Computed values

ordered Zn$_{0.75}$Cd$_{0.25}$S [No. 215] by GGA-PBE → mass density 4.219 g/cc, mean distance to the closest neighbouring atom 2.391 Å, lattice parameter a 5.561 Å, average distance between Zn and its 4 nearest neighbours 2.372 Å
Co$_3$Cu(100) surface [No. 139], 3.5 Å film by revPBE → computed electronic band gap 0.0 eV
Zr$_3$MoC$_4$ [No. 166] by GGA-PBEsol → ΔH$_f$ -0.7 eV per atom
cubic dimagnesium germanide(111) surface, 11.0 Å film by GGA-PBEsol → conduction band minimum below the vacuum level 2.9 eV
Na$_2$Zn$_2$S$_3$(010) surface [No. 14], 7.1 Å film by GGA-PBEsol → computed electronic band gap 2.4 eV [lab value: bulk Na2Zn2S3 (C2/c): band gap = 3.6 eV (powder, diffuse reflectance)]
ordered AlP$_{0.6}$As$_{0.4}$(11$\bar{2}$0) surface [No. 160], 3.9 Å film by GGA-PBEsol → valence band maximum below the vacuum level 5.9 eV
MgSnO3 [R32] by HSE06@PBE → computed electronic band gap 4.0 eV [lab value: MgSnO3 (phase not stated): optical gap = 3.38 eV (film, direct allowed, spray-deposited from 1:1 Mg:Sn solution, annealed at 500 C, Tauc plot)]
CoNiSi$_4$ [No. 59], neutral cobalt on the nickel site, 24-atom cell by GGA-PBEsol → average outward breathing displacement of the defect's nearest neighbours -0.022 Å, max. displacement of host atoms 0.025 Å
wurtzite mercury(II) sulfide(10$\bar{1}$0) surface [No. 186], 7.2 Å film by WC → specific surface energy 0.3 J/m^2
Sr$_3$Ca$_4$La [No. 229] by PET-OMAD-S (machine-learned potential) → volume per atom 43 Å3/atom
AuAg9InBi [Amm2] by GGA-PBEsol → density of states N(E) averaged over approximately E$_F$ ± 0.4 eV 0.280 states/eV per atom
Na2VBiO6 [R3] by revPBE → computed electronic band gap 0.9 eV
Cu3Au-type MnZn$_3$ by GGA-PBE (remark: not the ground state) → lattice parameter a 3.816 Å [lab value: a = 3.86 Å (α, L1_2, below 320 C)]
tetragonal tungsten silicide [No. 139], neutral silicon vacancy, 27-atom cell, W-rich by MACE-MPA-0 (machine-learned potential) → formation enthalpy 1.4 eV
chalcopyrite CuGaSe2 [I-42d], (110) surface, 3.9 Å film by GGA-PBE (remark: doubtful: it includes the strain energy of another functional's geometry) → specific surface energy 0.2 J/m^2
Cd$_2$HgTe$_3$(100) surface [No. 119], 4.7 Å film by WC (remark: doubtful: it includes the strain energy of another functional's geometry) → specific surface energy 0.2 J/m^2
TaNbCN(11$\bar{2}$0) surface [No. 160], 9.5 Å film by GGA-PBE → computed electronic band gap 0.0 eV
Sc2Ni2Sn [P4/mbm] by PW91 → density of states N(E) averaged over approximately E$_F$ ± 0.2 eV 0.701 states/eV per atom
rock-salt caesium bromide [No. 225] by DFT-LDA → computed electronic band gap 4.3 eV [lab value: CsBr (Pm-3m): band gap = 7.3 eV]
zinc-blende aluminium antimonide(110) surface, 13.1 Å film by GGA-PBEsol → conduction band minimum below the vacuum level 4.3 eV [lab value: electron affinity = 3.6 eV ((110) face, photoelectric threshold minus the band gap)]
SnSi$_2$CGe$_2$(100) surface [No. 44], 7.2 Å film by optB88-vdW → density of states N(E) averaged over approximately E$_F$ ± 0.2 eV 0.265 states/eV per atom
ordered GeS$_{0.5}$Se$_{0.5}$ [No. 26], free-standing 2D crystal, 2 layers by HSE → computed electronic band gap 1.8 eV [lab value: bulk GeS0.5Se0.5 (alloy, Pnma): band gap = 1.28 eV (optical absorption)]
Cu$_2$GaAlO$_4$ [No. 164], neutral oxygen vacancy (next to 3 Al and 1 Cu), 32-atom cell by GGA-PBEsol → computed largest spacing between adjacent energy levels near the Fermi level 1.274 eV, computed HOMO-LUMO gap 1.274 eV [lab value: undoped CuAl0.5Ga0.5O2 (alloy, R-3m): band gap = 2.84 eV (optical absorption)]
Cd2In3GaS8 [C2] by PET-MAD-S 1.6 (machine-learned potential) → shear modulus (VRH average) 16.17 GPa, Young's modulus (Voigt–Reuss–Hill average) 42.02 GPa, maximum zone-centre vibrational frequency of the computational cell 341.1 cm^-1, enthalpy of mixing ΔH$_{mix}$ from the Ama2 end members CdIn$_2$S$_4$ and CdGa$_2$S$_4$ 3.535 meV/atom, ν$_H$ 0.300, longitudinal wave speed c$_L$ in a polycrystal 3.666 km s⁻¹